Ag₄PbMg₇Ga₄Se₁₆ [P4̄, tetragonal]; HSEsol; volume 25.7 Å³ per atom
Ag₁₄Co₁₆Mn₄TeO₄₂ [P3, trigonal]; r²SCAN+U+rVV10; volume 10.8 Å³ per atom
NaGaO₂ (sodium metagallate) [R3̄m, rhombohedral]; r²SCAN+rVV10; volume 10.1 Å³ per atom [expt.: NaGaO2 (Pna21): volume 13.12 Å³/atom (diffraction)]
marcasite-type iron diselenide [Pnnm, orthorhombic]; r²SCAN+rVV10; volume 16.3 Å³ per atom [expt.: volume 16.52 Å³/atom (198 K, diffraction)]
Co47BeSi23B [Pm]; r2SCAN meta-GGA; volume 10.3 Å³ per atom
Na₃Li₃BeS₄ [P6₃mc, hexagonal]; r2SCAN meta-GGA; volume 17.2 Å³ per atom
GaRhSe₃ [R3m, rhombohedral]; r²SCAN+rVV10; volume 21.8 Å³ per atom
AgZnAuSiS₄ [I4̄, tetragonal]; r²SCAN+rVV10; volume 20.3 Å³ per atom